Computed values

Calculations on Cu$_2$PbO$_2$ (copper lead oxide) [C2/c] with SCAN yield an electron effective mass m* of 0.41 m_0.

With PET-MAD-S 1.6 (machine-learned potential), we obtain for Ti$_2$W$_3$ intermetallic [Fmmm] ((010)-plane biaxial strain: -0.75%) a volume per atom of 16.0 Å³/atom.

Calculations on Ta$_2$NbWS$_8$ (tantalum niobium tungsten sulfide) [P-1] with DFT (PBE) (remark: doubtful: it relaxed to a cell whose proportions differ from the given one's by over 8%) yield a calculated E$_{gap}$ of 0.00 eV.

Calculations on WZ aluminum arsenide (cell parameters taken from GaAs) with PET-OMAD-S+D3(BJ) (machine-learned potential) yield a frequency of the lowest Γ-point optical mode (negative values denote imaginary frequencies) of 54.17 cm-1.

With DFT-LDA, we obtain for AlBNAs [R3m] ((10-10)-plane biaxial strain: -2.25%) a frequency of the lowest Γ-point optical mode (negative values denote imaginary frequencies) of 147.6 cm-1.

Calculations on SnSSe [P63mc] (-0.75% biaxial strain in the (0001) plane) with PBE0@PBE yield a calculated minimum vertical band gap of 2.298 eV.

With SevenNet-l3i5 (machine-learned potential), we obtain for MnCo$_4$Ni$_3$ intermetallic [P-4m2] a volume per atom of 11.1 Å³/atom.

Calculations on Ga$_2$Al$_2$BP$_5$ [R3m] with PET-OMat-S+D3(BJ) (machine-learned potential) yield a frequency of the lowest Γ-point optical mode (negative values denote imaginary frequencies) of 61.26 cm-1.

With DFT (PBEsol), we obtain for AuCuCl$_2$ (gold copper chloride) [P3m1] a calculated E$_{gap}$ of 0.17 eV.

With CHGNet 0.3.0 (machine-learned potential), we obtain for Ag2InNbO5 [P4mm] a volume per atom of 15.1 Å³/atom.

Calculations on silica [C222$_1$] ((001)-plane biaxial strain: +1%) with DFT (r2SCAN) yield a lattice parameter a of 4.993 angstrom, a lattice constant b of 8.933 angstrom, a c lattice constant of 8.210 angstrom, a calculated density of 2.180 g/cc, a mean nearest-neighbor separation of 1.608 angstrom and a minimum distance from O to its nearest neighbors of 1.603 angstrom. In experiments on SiO2 (C2221), a = 5.034, b = 8.755, c = 8.212 Å (diffraction, on the paper's own axes). In experiments on unstrained SiO2 (α-tridymite, C2221), the density is 2.26 g/cm³.

With DFT (PBEsol), we obtain for zirconium nitride [P6$_3$/mmc] an electronic DOS in a window of about ±0.2 eV centered on the Fermi energy of 0.344 states/eV per atom and a mean Fermi velocity ⟨v$_F$⟩ of 5.690 10⁵ m/s.

With GFN1-xTB (tight binding), we obtain for h-BN [P63/mmc] (+1.5% biaxial strain in the (0001) plane) a volume per atom of 9.4 Å³/atom. When unstrained BN (P63/mmc) is measured, the volume is 9.04 Å³/atom (diffraction).

With DFT (PBEsol), we obtain for ScInGa$_2$O$_6$ (scandium indium gallium oxide) [R3] (-2.4% axial strain in the [1-100] direction) an energy difference ΔE with respect to the unstrained lattice of 4.564 meV atom⁻¹ and a uniaxial normal stress (compression negative) of -5.414 GPa.

Calculations on VSiC$_2$ [P3m1] with PET-OMat-S (machine-learned potential) yield an elastic modulus C$_{44}$ of 56.08 GPa, a Poisson's ratio (Hill) of 0.309, a longitudinal wave speed c$_L$ in a polycrystal of 8.946 km s⁻¹, a speed of sound (shear waves, polycrystal) of 4.702 km s⁻¹ and a Debye temperature from elastic constants of 702.3 K.

Calculations on a sheet of Sb2S3 (+0.5% biaxial strain in its plane) with PET-OMat-S (machine-learned potential) (remark: without LO-TO splitting) yield a highest optical phonon frequency at Γ of 275 cm-1.